Simulation summary

With DFT-PBEsol, we obtain for hcp Y (P63/mmc) an a-axis lattice constant of 3.599 Å and a unit-cell parameter c of 5.584 Å. Experimentally, it has a = 3.65, c = 5.741 Å (hcp, 298 K). With r2SCAN+D3, we obtain for marcasite-type RuAs2 (Pnnm) an a-axis lattice constant of 5.415 Å, a b of 6.175 Å and a unit-cell parameter c of 2.981 Å. When RuAs2 (Pnnm) is measured, a = 5.428, b = 6.183, c = 2.969 Å (diffraction, on the paper's own axes). Calculations on Al2Mo3O12 (P21/c) with HSE06+D3 (remark: D3 may have made this false) yield an atomic volume of 14.3 Å^3/atom. With r2SCAN-L, we obtain for rutile ZnF2 (remark: without LO-TO splitting) a highest Γ-point phonon frequency of 509 cm⁻¹. As measured, it has a highest zone-centre phonon of 522 cm⁻¹ (rutile, B2g Raman).